Crystal  Symmetry  System  Functional  Remark  Result  measured
B31 nickel monosilicide  -  -  LDA  -  calculated band gap 0.00 eV  band gap = 0 eV (a metal, no gap)
IrAg2Zn8  Immm  (001) surface plane, film 17.0 angstroms in thickness  MVS  -  work function 4.00 eV  -
PdCuBr6  C2/m  sheet, 2 layers  r2SCAN+D3(BJ)  -  electron affinity 6.10 eV  -
Al7BSb8  Imm2  -  PET-OMat-S (machine-learned potential)  -  formation energy 0.04 eV/atom  -
Y3TaO7  P-1  N incorporated on the O sublattice (site 1 of 7), site fraction 1/28  PBEsol  -  substitution energy 5.24 eV  -
ZrTaSn2S8  P2/m  neutral Zr on the Sn site (site 1 of 2), 24-atom host supercell  r2SCAN+D3(BJ)  -  mean outward shift of the defect site's first shell of neighbours 0.011 Å; largest shift of a host atom 0.014 Å  -
Zr4SnC2Sb  P-6m2  (11-20) surface, 5.1 Å film  MS0  doubtful  density of states within about 0.2 eV of the Fermi level 0.552 states/eV per atom  -
In4GaP2As3  C2  Hg incorporated on the In sublattice (next to 3 As and 1 P), site fraction 1/12  r2SCAN  -  calculated widest gap near the Fermi level 0.478 eV; calculated gap between filled and empty levels 0.000 eV  -
Cs2Li2SeS  P-1  -  PBEsol  doubtful: it relaxed to a cell whose proportions differ from the given one's by over 8%  volume 35.6 Å³/atom  -
KIrS2  P-3m1  (11-20) surface plane, film 7.3 angstroms in thickness  r2SCAN  -  ionization energy 3.58 eV  -
tetradymite (Bi2Te2S)  R-3m  -  r2SCAN+D3(BJ)  -  lattice constant a 4.255 Å; lattice constant c 30.44 Å  a = 4.238, c = 29.589 Å (tetradymite)
LaIr2Al2  P4/nmm  (100) surface plane, film 8.5 angstroms in thickness  HSE06  -  density of states within about 0.2 eV of the Fermi level 0.482 states/eV per atom  -
LiReO3  R3c  -  PBEsol  -  calculated band gap 0.00 eV  -
Mo2SSe2Te  Cm  2D slab, N = 2 layers  HSE06+D3  -  cleavage energy 0.34 J/m2  -
CaCu2As2  P-3m1  Ge incorporated on the As sublattice, site fraction 1/18  r2SCAN+D3(BJ)-ATM  -  density of states within about 0.4 eV of the Fermi level 0.596 states/eV per atom  -
Cr3WMo2C6  P3m1  neutral C vacancy (site 2 of 6), 48-site supercell, all Δμ = 0 relative to the elemental phases  r2SCAN+SOC  doubtful: it includes the strain energy of another functional's geometry  formation energy 2.15 eV  -
La2I5  P2_1/m  (110) surface plane, film 7.7 angstroms in thickness  PBEsol  -  electron affinity 3.86 eV  -
Y2ZnO4  C2/m  Bi substituting for Y (site 2 of 2), 1 in 8  HSE06  -  lattice constant a 13.39 Å; lattice constant b 3.549 Å; lattice constant c 9.800 Å; mean distance from the doped site to its 7 nearest neighbours 2.428 Å; change in volume per atom 1.574 %  -
HfTiSe3Te  P2_1/m  Sb incorporated on the Ti sublattice, site fraction 1/4  r2SCAN+D3(BJ)  doubtful: the average over energy may be far from the value at the Fermi level itself, and can even change the other way  density of states within about 0.4 eV of the Fermi level 0.201 states/eV per atom  -
Au6Sn2Bi  C2/c  (001) surface plane, film 14.0 angstroms in thickness  PBEsol  -  work function 4.23 eV  -
K2AgAuTe2  P-6m2  -  WC  doubtful: it includes the strain energy of another functional's geometry  formation energy -0.61 eV/atom  -
Mg2IrZn2  C2/c  -  PBEsol  -  density of states within about 0.2 eV of the Fermi level 0.375 states/eV per atom  -
Cd3HgSe2Te2  Amm2  neutral Se on the Hg site, 32-site supercell, all Δμ = 0 relative to the elemental phases  SevenNet-0 (machine-learned potential)  -  formation energy 0.86 eV  -
Y2PdGe  P2_1/m  (110) surface plane, film 10.0 angstroms in thickness  optB88-vdW  -  work function 4.35 eV  -